{"compound": "trigonal titanium platinum selenide TiPt2Se6", "space_group": "P-3m1", "system": "-1.2% biaxial strain parallel to (0001)", "method": "GFN1-xTB (tight binding)", "density of states N(E) averaged over approximately EF ± 0.2 eV [states/eV per atom]": 0.905, "elastic strain energy [meV atom⁻¹]": 1.688, "⟨σ∥⟩ (tension positive) [GPa]": -1.144}
{"compound": "Ruddlesden-Popper Sr2SnO4", "space_group": "I4/mmm", "system": "+0.75% biaxial strain parallel to (001)", "method": "DFT-PBE", "volume per atom [Å3/atom]": 15}
{"compound": "Fe2AsCl", "system": "sheet, uniaxial ε = +1.6% along the shortest lattice translation", "method": "DFT-PBE", "density of states N(E) averaged over approximately EF ± 0.2 eV [states/eV per atom]": 0.431, "spin polarisation in the vicinity of the Fermi level [%]": 47.98, "max. atomic spin moment ms [μ_B]": 2.380}
{"compound": "tetragonal magnesium lead oxide MgPb3O4", "space_group": "I4mm", "system": "+1.5% biaxial strain parallel to (001)", "method": "DFT (LDA)", "volume per atom [Å3/atom]": 18}
{"compound": "cubic BaTiO3", "lab value": "volume = 13.61 Å³/atom (diffraction)", "method": "vdW-DF-cx", "volume per atom [Å3/atom]": 13}
{"compound": "tetragonal LiNa2SbI6", "space_group": "P4/m", "method": "DFT-PBE", "remark": "doubtful: the gap is so narrow that the bands may be inverted", "electron band mass [m_e]": 0.07}
{"compound": "orthorhombic Mn-Fe-Co-Ni compound MnFeCoNi5", "space_group": "Pmm2", "system": "+1% biaxial strain parallel to (001)", "method": "DFT-PBEsol", "volume per atom [Å3/atom]": 11}
{"compound": "rhombohedral ordered In0.5Al0.5Sb", "space_group": "R3m", "system": "uniaxial strain ε = -1% along [0001]", "method": "SevenNet-0+D3(BJ) (machine-learned potential)", "remark": "without LO-TO splitting", "maximum zone-center phonon frequency (no LO-TO splitting) [cm-1]": 291}
{"compound": "trigonal MoReS2Te2", "space_group": "P3m1", "system": "uniaxial strain ε = -1.6% along [0001]", "method": "PBE+D3(BJ)", "strain averaged over the two transverse directions [%]": 0.236}
{"compound": "CdFePBr", "system": "sheet", "method": "DFT-HSE06", "remark": "not the ground state", "total magnetic moment per atom [μ_B/atom]": 0.8}
{"compound": "BSb", "system": "sheet", "method": "DFT-PBEsol", "electron affinity χ [eV]": 4.2}
{"compound": "cubic AlB3N4", "space_group": "P-43m", "method": "DFT-r2SCAN", "computed VBM–CBM gap [eV]": 4.2}